Computed values

Crystal; Symmetry; Case; Theory; Remark; Highest optical phonon frequency at Γ [cm⁻¹]; measured
RbCeOSe; Pmm2; -; PBEsol; without LO-TO splitting; 328; -
BaB6; Pm-3m; +3% biaxial strain in the (111) plane; PBEsol; without LO-TO splitting; 1056; -
InGa₄As₅; #44; -; GFN1-xTB (tight binding); without LO-TO splitting; 243; -
WMoSe₂Te₂; #156; -0.8% uniaxial strain parallel to [11̄00]; MACE-MPA-0+D3(BJ) (machine-learned potential); without LO-TO splitting; 311; -
Ga₂AlAs₃; #44; under biaxial strain of +4.5% in the (001) plane, other dimensions fixed; PBEsol; without LO-TO splitting; 316; -
Sb₂S₂Te; #139; pressurized to 8 GPa; PET-OMat-S (machine-learned potential); without LO-TO splitting; 308; -
MgZnSe₂; #156; under biaxial strain of +1.6% in the (0001) plane, other dimensions fixed; PBEsol; without LO-TO splitting; 280; -
rhombohedral CsGeBr3; R3m; -; PBE; without LO-TO splitting; 174; highest zone-centre phonon 160 cm⁻¹ (powder, unpolarised Raman)
Al₃NP₂; #156; under biaxial strain of +3% in the (0001) plane, other dimensions fixed; PBE; without LO-TO splitting; 641; -
LiNbO3; R3m; -; PBE; without LO-TO splitting; 694; LiNbO3 (R-3): highest zone-centre phonon 738 cm⁻¹ (powder, Raman scattering)
α-tin; #227; -; r2SCAN; without LO-TO splitting; 190; Sn (diamond cubic (alpha-Sn), Fd-3m): highest zone-centre phonon 198 cm⁻¹ (film, 300 K, Raman spectroscopy)
ScAlN₂; #123; +2% uniaxial strain parallel to [100]; PET-OMat-S (machine-learned potential); without LO-TO splitting; 636; -
YGaN₂; #166; with the lattice vectors of YInN₂; PBEsol; without LO-TO splitting; 496; -
MgAl₂HfO₆; #121; -; MACE-MPA-0 (machine-learned potential); without LO-TO splitting; 888; -
PbSnO₃ (lead metastannate); #99; -; PBE; without LO-TO splitting; 604; -
Ba2ZrSnO6; P4/mmm; -; MACE-MPA-0+D3(BJ) (machine-learned potential); without LO-TO splitting; 710; -
KNaGa₂Te₄; #97; -; MACE-MPA-0 (machine-learned potential); without LO-TO splitting; 207; -
Pb₃HgTe₄; #166; -; GFN1-xTB (tight binding); without LO-TO splitting; 174; -
Ge2SeTe; P4/mmm; at 0.5 GPa; PET-MAD-S 1.6 (machine-learned potential); without LO-TO splitting; 92; -
PbSiN2; P3m1; -; PBE+D3(BJ); without LO-TO splitting; 930; -
Pt3S2Se4; C2/m; -; PBE+D3(BJ); without LO-TO splitting; 309; -
Cu₂PF; #115; -; PBEsol; without LO-TO splitting; 413; -
CaF₂ (calcium fluoride); #26; +1.12% [100]/[010] shear strain; PBE; without LO-TO splitting; 391; unstrained CaF2 (fluorite, Fm-3m): highest zone-centre phonon 323 cm⁻¹ (single crystal, 300 K, Raman spectroscopy)
Ru₄GeSi₃; #146; +2.4% equibiaxial strain in (112̄0); PET-MAD-S 1.6+D3(BJ) (machine-learned potential); without LO-TO splitting; 408; -
BaPbZr₂O₆; #107; -; PBEsol; without LO-TO splitting; 799; -
NiFeSb; F-43m; -; PET-OMat-S (machine-learned potential); "not the ground state; without LO-TO splitting"; 221; -
IrCo₃GeSi₃; #146; pressurized to 7.5 GPa; PET-OMat-S (machine-learned potential); without LO-TO splitting; 414; -
tetragonal BiOCl; P4/nmm; +4.5% uniaxial strain along [110]; PBE+D3(BJ); without LO-TO splitting; 447; -
LiGaSe₂ (lithium gallium selenide); #160; -; SevenNet-0 (machine-learned potential); without LO-TO splitting; 350; -
Li3Zn; Fm-3m; on the lattice of Li3Au; PBEsol; without LO-TO splitting; 396; -
YAlN₂; #166; -; PET-MAD-S 1.6+D3(BJ) (machine-learned potential); without LO-TO splitting; 681; -
NbP (niobium phosphide); #109; -; PBE; without LO-TO splitting; 381; highest zone-centre phonon 389.2 cm⁻¹ (non-centrosymmetric body-centred tetragonal (NbAs type), single crystal, 300 K, polarized micro-Raman)